Simulation summary

compound	space group	measured	theory	remark	highest-frequency Γ mode without LO–TO splitting [cm^-1]
ZrNbC2	P-3m1	-	MACE-MPA-0 (machine-learned potential)	without LO-TO splitting	536
B1 LiCl	-	LiCl (Fm-3m): highest zone-centre phonon 201 cm⁻¹ (film, far-infrared transmission)	PET-OMAD-S (machine-learned potential)	without LO-TO splitting	198